compound; space group; system; functional; volume [Å³ per atom]; lab value
Si3CSn2; P3m1; +1.5% biaxial strain in the (0001) plane; SCAN; 21.4; -
AgLi2N; P4/mmm; -; PET-OMat-S (machine-learned potential); 16.0; -
RuNiAl₂; P4/mmm; -; LAK; 12.9; -
InGaAlAs₃; Cm; +0.5% axial strain in the [001] direction; SevenNet-l3i5 (machine-learned potential); 25.7; -
AgGa; Pm3̄m; -; GGA-PBEsol; 16.9; volume 15.94 Å³/atom (diffraction)
Ru2CoNiSi8; P4mm; at 12 GPa; GGA-PBE; 13.2; -
Co₃Ni₂Si₁₀; C2/m; -; PET-OMat-S (machine-learned potential); 12.9; -
Cr₃Ni₂Ge; I4̄2d; -; GGA-PBE; 12.9; -
ZrSi₂O₆; C222; -; GGA-PBE; 17.4; -
LaH₃; Fm3̄m; -; revPBE; 11.0; -
Ruddlesden-Popper Sr2ZrO4; I4/mmm; -; rigid-ion Morse (force field); 15.8; -
In₂CTe; R3m; -0.75% axial strain in the [0001] direction; SevenNet-l3i5 (machine-learned potential); 25.1; -
Zn₂SiO₄; Pbam; -; GGA-PBEsol; 9.2; Zn2SiO4 (R-3): volume 12.46 Å³/atom (diffraction)
BaSr₃Si₄N₈; Cm; -; GGA-PBEsol; 14.0; -
MgZn₂O₃; P3m1; P3m1 ordering, 33% unlike pairs; GGA-PBEsol; 11.9; -
FePd; P6₃/mmc; -1% equibiaxial strain in (0001); SevenNet-l3i5 (machine-learned potential); 14.0; -
HfZrSe₂Te₂; Pm; -; PBE+D3(BJ); 26.5; -
Sn₅MgO₆; P4mm; under 4 GPa pressure; r2SCAN+D3(BJ); 15.7; -
WMo; Cmme; -; r²SCAN; 15.8; -
TaW₂Mo; P2/m; +2% axial strain in the [010] direction; GGA-PBE; 16.5; -
wurtzite CdTe; P63mc; -; r²SCAN; 35.3; CdTe (F-43m): volume 34.01 Å³/atom (diffraction)
HfZr₂TiSi₄; Pm; -; PET-OMAD-S (machine-learned potential); 16.5; -
Sc3TiN4; Pm-3m; -0.75% biaxial strain in the (110) plane; GGA-PBE; 10.8; -
Mn₃Ni₆InGa₂; P3̄m1; -2.4% equibiaxial strain in (0001); GGA-PBE; 12.5; -